Computed values

compound & space group & case & method & volume [Å³ per atom] & experiment \\
\hline
C20H16 & P-1 & at 4.5 GPa & HSE06+D3 & 8 & C20H16 (P-1) at ambient pressure: volume 9.36 Å³/atom (143 K, diffraction) \\
HfSrBaS4 & P21/m & - & PET-MAD-S 1.6 (machine-learned potential) & 29 & - \\
Sn2Ru & I4/mcm & - & vdW-DF-cx & 19 & volume 19.37 Å³/atom (diffraction) \\
AlNi & P213 & - & PBEsol & 12 & AlNi (Pm-3m): volume 11.96 Å³/atom (diffraction) \\